Calculated properties

InAg3O2 in Cmme / DFT (LDA) (remark: doubtful: it includes the strain energy of another functional's geometry) / energy of formation: -0.21 eV per atom
orthorhombic BN in Fmm2, No. 42, uniaxial strain ∥ [100]: +1.2% / r2SCAN+rVV10 / volume: 8.9 Å³ per atom [lab value: unstrained BN (F-43m): volume = 5.91 Å³/atom (diffraction)]
MgAl2HfO6 in P-3m1 / MACE-MPA-0 (machine-learned potential) / energy of formation: -3.09 eV per atom
TiBiO3 in Pm-3m / DFT (LDA) / Poisson's ratio (Hill average): 0.380 / longitudinal speed of sound in a polycrystal: 5.744 km/s / transverse speed of sound in a polycrystal: 2.530 km/s / elastic Debye temperature: 372.6 K